First-principles data

compound; space group; lab value; method; remark; calculated bandgap energy [eV]
intermetallic Mn3Pt7; C2/m, monoclinic; -; r2SCAN meta-GGA; -; 0.00
Tl2Cu2ZrTe4 (thallium copper zirconium telluride); C2/m, monoclinic; -; HSE06 hybrid DFT; without spin-orbit coupling; 0.18
DyTiSbO6; P312, trigonal; -; HSE06 hybrid DFT; 4f levels left out; 4.71
intermetallic Y2Ni3; Cmce, orthorhombic; -; r2SCAN meta-GGA; -; 0.00
intermetallic LaPd6Sn4; P-6m2, hexagonal; -; r2SCAN meta-GGA; -; 0.00
La2Ti2SiO9; C2/m, monoclinic; -; HSE06 hybrid DFT; -; 4.25
magnesium orthotellurate; R-3, rhombohedral; -; HSE06 hybrid DFT; -; 5.22
ZnAl2SnP4; I-42m; -; an optimally tuned hybrid with spin-orbit coupling; -; 2.12
zinc-blende CdSe; F-43m; band gap = 1.7 eV (sphalerite, 300 K, direct); G0W0 with spin-orbit coupling; -; 1.53
CsBaBr3 (cesium barium bromide); R3c, rhombohedral; -; HSE06 hybrid DFT; -; 5.64
Ge3Te4; R3m; -; HSE06 hybrid DFT; -; 0.00
LiZnGaSe3; Cm; -; r2SCAN+rVV10; -; 1.91
intermetallic ZnAl3; Pm-3m, cubic; -; r2SCAN meta-GGA; -; 0.00
Na3HfNbSi3O12; Cc, monoclinic; -; HSE06 hybrid DFT; -; 4.93
Y2ZrO5 (yttrium zirconium oxide); Pnma, orthorhombic; -; DD-r2SCANH with spin-orbit coupling; -; 5.51
Ag2MnSnS4 (silver manganese tin sulfide); I-4, tetragonal; Ag2MnSnS4 (monoclinic): band gap = 2.0 eV; r2SCAN meta-GGA; -; 1.09
rock-salt PbTe; Fm-3m; band gap = 0.31 eV (rock salt, 300 K); HSE06 hybrid DFT; -; 1.16
KMg2Al3Si2O10F2; C2, monoclinic; -; HSE06 hybrid DFT; -; 6.93
barium metaniobate; C2221, orthorhombic; band gap = 3.77 eV (powder, diffuse reflectance); HSE06 hybrid DFT; -; 4.60
GaPSe2S2; P222, orthorhombic; -; an optimally tuned hybrid with spin-orbit coupling; -; 3.57
silver sulfocyanide; R3m, rhombohedral; AgSCN (C2/c): band gap = 3.4 eV (powder, nanostructure, diffuse reflectance); HSE06 hybrid DFT; -; 3.38
Sb4O5Cl2; P21/c; band gap = 3.4 eV (powder, UV-vis absorption edge); DD-r2SCANH with spin-orbit coupling; -; 4.10
NaEu2S3 (sodium europium sulfide); Immm, orthorhombic; -; r2SCAN meta-GGA; -; 0.00
CdGa4P4S; Cm, monoclinic; -; HSE06 hybrid DFT; -; 2.43
InSbTe3; P21/m, monoclinic; -; HSE06 hybrid DFT; -; 0.00
LiSrAs (lithium strontium arsenide); Pnma, orthorhombic; -; HSE06 hybrid DFT; -; 1.68
Ga4GeBi2Se; I-42m; -; HSE06 hybrid DFT; -; 0.00
α-Bi2O3; P21/c; band gap = 2.8 eV (α, monoclinic); HSE06 hybrid DFT; -; 3.26
titanium oxide sulfate; Pnma, orthorhombic; -; HSE06 hybrid DFT; -; 3.71
MgSnAsP; I212121, orthorhombic; -; HSE06 hybrid DFT; -; 1.68
ScB3O6; Ibam, orthorhombic; -; HSE06 hybrid DFT; -; 5.83
Ba3In2Te2S4; Imm2, orthorhombic; -; HSE06 hybrid DFT; -; 2.33